Simulation summary

DFT (PBEsol) predicts that Sc4Co2NiZn in R-3m has an average volume per atom of 15.5 Å³/atom. rigid-ion Morse (force field) gives calcium zinc oxide (Ca₄ZnO₅) in I4, no. 79 (+1.5% biaxial strain parallel to (001)) an average volume per atom of 13.2 Å³/atom. DFT (r2SCAN) gives calcium scandium sulfide (CaScS₂) in R-3m, no. 166 an average volume per atom of 20.0 Å³/atom. Measurements on unstrained Ca3GeO (Pm-3m) find a volume of 21.14 Å³/atom (diffraction). DFT (r2SCAN) gives cubic antiperovskite Ca₃GeO (+3% biaxial strain parallel to (001)) an average volume per atom of 22.0 Å³/atom. When unstrained TiO (Fm-3m) is measured, the volume is 9.89 Å³/atom (diffraction). PET-OMat-S (machine-learned potential) gives titanium oxide (TiO) in P-62m, no. 189 (-1.5% biaxial strain parallel to (0001)) an average volume per atom of 10.3 Å³/atom. MACE-MPA-0 (machine-learned potential) gives La₂PdZnP₂O₂ in P-4m2, no. 115 an average volume per atom of 17.5 Å³/atom. PET-OMAD-S (machine-learned potential) gives ordered Cd₀.₆Zn₀.₄Te in Cm, no. 8 (+1.6% biaxial strain parallel to (100)) an average volume per atom of 32.1 Å³/atom. In experiments on NaHg (Cmcm), the volume is 25.26 Å³/atom (diffraction). DFT (PBEsol) gives NaHg in R-3m (remark: doubtful: it relaxed to a cell whose proportions differ from the given one's by over 8%) an average volume per atom of 25.1 Å³/atom.